## Cu2 Si2 Th1 (100) surface in P4/nmm, no. 129, 6.1 Å film
DFT-PBEsol results
surface energy per unit area: 1.7 J/m^2

## Au1 Zn1 (10-10) surface in P63/mmc, no. 194, 13.6 Å film
rev-vdW-DF2 results
N(E) within ~0.2 eV of EF: 0.280 states/eV per atom

## Nb8As3P5 in Cm, neutral P-on-Nb antisite (site 7 of 8), 32-atom cell, from the pure elements
DFT-PBEsol results
defect formation enthalpy ΔHf: 4.2 eV

## I2 S1 Sb2 Se1 in Pmn21, no. 31
HSE06@PBE results
calculated widest band gap in the vicinity of the Fermi level: 2.094 eV
calculated highest occupied to lowest unoccupied eigenvalue gap: 2.094 eV

## Co2SbAsS2 in P21
DFT-PBEsol results
ρ_calc: 7.031 g/cm³
⟨dNN⟩: 2.299 Å
lattice parameter a: 5.631 Å
lattice constant b: 5.635 Å
c: 5.639 Å
interaxial angle β in the conventional cell: 91.00 °

## Pb3 S2 Se1 in P-3m1, no. 164
PET-MAD-S 1.6 (machine-learned potential) results
lowest zone-centre optic mode frequency (negative when imaginary): 40.14 cm-1

## In2GaAlP4 in P3m1, (11-20) surface, 6.1 Å film
PET-MAD-S 1.6+D3(BJ) (machine-learned potential) results
surface energy per unit area: 0.9 J/m^2

## Ag1 Mo4 (010) surface in Fmmm, no. 69, 8.8 Å film
DFT-PBE results
surface energy per unit area: 2.1 J/m^2

## Au2 Ge1 K2 Se4, (010)-cut slab, about 10 Å thick (on the ordered crystal's own axes)
HSE06@PBE results
CBM depth below vacuum: 3.5 eV

## CuAl2-type CrSb2 in I4/mcm, (101) surface, 10.6 Å film
MACE-MPA-0 (machine-learned potential) results
surface energy per unit area: 0.5 J/m^2

## Bi1 O6 Ru2 Ti1 in R3, no. 146
PW91 results
total magnetic moment per atom: 0.1 μB per atom

## Bi3 Cl12 Y1 in Im-3m, no. 229
DFT-PBEsol results
enthalpy of formation: -1.3 eV atom⁻¹

## YSc3B8 in P6/mmm
DFT (LDA) results
remark: doubtful: it includes the strain energy of another functional's geometry
mixing energy relative to YB2 and ScB2 in the P6/mmm structure: 24.89 meV per atom

## Al1 As3 Ga2 in P3m1, no. 156, neutral aluminum-site vacancy (site 1 of 2), 36-atom cell, from the pure elements
DFT-PBEsol results
remark: doubtful: it includes the strain energy of another functional's geometry
defect formation enthalpy ΔHf: 3.9 eV

## ordered MgS0.5Se0.5 in R-3m, no. 166, sulfur-site nitrogen, 1 in 8
DFT-PBEsol results
remark: doubtful: the moment doesn't fit the electron count, so bands are partly filled on this k-mesh
net spin magnetic moment per cell: 0.556 μ_B
maximum local spin moment: 0.104 μ_B

## 1T-NbS2, neutral sulfur-site vacancy, under +1% of biaxial strain in the (0001) plane, 27-atom cell
PBE+D3(BJ) results
mean radial displacement of the defect's first coordination shell (positive outward): 0.367 Å
maximum host-atom displacement: 0.393 Å

## Al1 C1 Ga1 O1 in Pm, no. 6
revPBE+D3 results
remark: doubtful: it includes the strain energy of another functional's geometry
mixing energy relative to Ga2CO and Al2CO in the R3m structure: -7.212 meV per atom

## C1 N2 Ta3 (010) surface in Amm2, no. 38, 13.8 Å film
DFT-PBE results
work function φ: 4.4 eV

## hcp Ni (0001) surface in P63/mmc, no. 194, 10.0 Å film
MEAM (force field) results
surface energy per unit area: 1.5 J/m^2
experiment: Ni (Fm-3m): mean surface energy = 1.81 J/m² (solid-vapor, at the melting point)

## Al3 As1 Sb2 in P3m1, no. 156, neutral aluminum-site vacancy (site 4 of 6), 36-atom cell, from the pure elements
PET-OMat-S (machine-learned potential) results
defect formation enthalpy ΔHf: 2.2 eV

## Co4 Ni1 Rh2 in Imm2, no. 44
DFT-PBE results
total magnetic moment per atom: 1.2 μB per atom

## Mn1 O1 in R-3m, no. 166, neutral manganese-site vacancy, 28-atom cell
DFT (r2SCAN) results
mean radial displacement of the defect's first coordination shell (positive outward): 0.234 Å
maximum host-atom displacement: 0.248 Å

## Br2 Cl3 I1 Ti2 in Pm, no. 6
PBE+D3(BJ) results
N(E) within ~0.4 eV of EF: 0.495 states/eV per atom
maximum local spin moment: 0.107 μ_B
mixing energy relative to Ti2Cl3I3 and Ti2Cl3Br3 in the Pm structure: 1.337 meV per atom

## Al4 Cu1 Ru1 in I422, no. 97, aluminum-site cadmium, 25% Cd
DFT-PBEsol results
remark: doubtful: the cells may differ in a second way, such as a distortion that only some of them made, so their differences needn't come from the stated change
lattice parameter a: 6.168 Å
c: 5.465 Å
mean dopant-site bond length (CN = 15): 3.244 Å
volume change per atom: 14.72 %

## Al2 N1 P1 (11-20) surface in P3m1, no. 156, 5.2 Å film
hybrid DFT (HSE06) results
CBM depth below vacuum: 3.5 eV

## CsNiCl3-type CsCdBr3 (10-10) surface, 13.7 Å film
DFT-PBE results
VBM depth below vacuum: 5.8 eV

## rock-salt CdS
DFT-PBEsol results
average volume per atom: 20 Å3/atom
experiment: CdS (F-43m): volume = 24.81 Å³/atom (diffraction)

## ordered Ga0.5Al0.5N in P3m1, no. 156
PET-OMat-S (machine-learned potential) results
average volume per atom: 11 Å3/atom

## GaAl2 in C2/c
DFT-PBEsol results
average volume per atom: 17 Å3/atom

## La1 Ni1 Si1 in I41md, no. 109
DFT (r2SCAN) results
average volume per atom: 20 Å3/atom

## C40 TaSi2 (0001) surface, 13.2 Å film
DFT-PBEsol results
remark: doubtful: it includes the strain energy of another functional's geometry
surface energy per unit area: 2.6 J/m^2

## Al2 In1 O6 Sc1 in R3, no. 146
DFT (LDA) results
average volume per atom: 10 Å3/atom